YPtGa in P-62m, No. 189
functional: PET-OMat-S (machine-learned potential)
volume: 20 Å³/atom

butter of arsenic in P2_12_12_1, No. 19, under uniaxial strain of -2% in the [001] direction
functional: rev-vdW-DF2
volume: 28 Å³/atom

WC-type molybdenum mononitride
functional: PET-OMat-S (machine-learned potential)
volume: 10 Å³/atom
experiment: MoN (P63mc): volume = 10.01 Å³/atom (diffraction)

B1 indium mononitride
functional: MACE-MPA-0 (machine-learned potential)
volume: 13 Å³/atom
experiment: InN (P63mc): volume = 15.39 Å³/atom (diffraction)

HfTaTi6Si8 in Pmm2, No. 25
functional: r2SCAN meta-GGA
volume: 15 Å³/atom

trilithium antimonide in Fm-3m, No. 225, biaxially strained by +1.2% in the (111) plane
functional: MACE-MPA-0 (machine-learned potential)
volume: 18 Å³/atom
experiment: unstrained Li3Sb (Fm-3m): volume = 17.75 Å³/atom (diffraction)

ZrW2VSi4 in Pm
functional: SevenNet-l3i5 (machine-learned potential)
volume: 15 Å³/atom

TlNaH2O2 in Pm, No. 6
functional: MACE-MPA-0 (machine-learned potential)
remark: doubtful: it relaxed to a cell whose proportions differ from the given one's by over 8%
volume: 17 Å³/atom